{"formula": "Mn2Ge", "sg": "P63/mmc", "xc": "r²SCAN+rVV10", "electronic density of states near the Fermi level (within about 0.2 eV) [states/eV per atom]": 0.468, "spin polarisation in the vicinity of the Fermi level [%]": -14.17, "highest spin magnetic moment among all atomic sites [μ_B]": 3.420}
{"formula": "Hg3NBr3", "sg": "Pm", "case": "on the lattice of Hg3NI3", "xc": "DFT-r2SCAN", "remark": "without LO-TO splitting", "highest-frequency Γ mode without LO–TO splitting [cm⁻¹]": 558}
{"formula": "CB4Cl6O", "sg": "R3m", "case": "P = 4.5 GPa", "xc": "DFT (LDA)", "V/N [Å³ per atom]": 16.2, "expt.": "CB4Cl6O (R3m) at ambient pressure: volume = 22.69 Å³/atom (292 K, diffraction)"}
{"formula": "NaGeCl3", "sg": "R3c", "xc": "HSE06+BSE", "E_b (lowest direct exciton) [eV]": 1.095, "lowest bright exciton energy [eV]": 3.724, "refractive index at λ = 589 nm from the Bethe–Salpeter equation": 1.941}
{"formula": "Ti4Co3Cu", "sg": "Pmmm", "xc": "DFT-r2SCAN", "remark": "doubtful", "formation energy from the elements [eV per atom]": -0.33}
{"formula": "ZnHg3S2Te2", "sg": "R3m", "case": "constrained to the CdHg3S2Te2 lattice", "xc": "DFT-PBEsol", "remark": "without LO-TO splitting", "highest-frequency Γ mode without LO–TO splitting [cm⁻¹]": 253}
{"formula": "BeAg2SnSe4", "sg": "I-4", "xc": "GW (G0W0 from r²SCAN)", "theoretical minimum direct band gap [eV]": 1.409}
{"formula": "La2Ni3Ga", "sg": "P-6m2", "xc": "SevenNet-l3i5 (machine-learned potential)", "incompressibility [GPa]": 84}
{"formula": "Ni4In5Sn3", "sg": "P-43m", "xc": "HISS", "V/N [Å³ per atom]": 19.1}
{"formula": "PtB", "sg": "P4/nmm", "xc": "AM05", "electronic density of states near the Fermi level (within about 0.2 eV) [states/eV per atom]": 0.382}
{"formula": "Mg3N2", "sg": "P63/mmc", "case": "-2.25% biaxial strain parallel to (0001)", "xc": "HSE12", "theoretical energy band gap [eV]": 3.04, "expt.": "unstrained Mg3N2 (Ia-3): band gap = 2.8 eV"}
{"formula": "NiAl2", "sg": "I4/mcm", "xc": "HISS", "electronic density of states near the Fermi level (within about 0.2 eV) [states/eV per atom]": 0.246}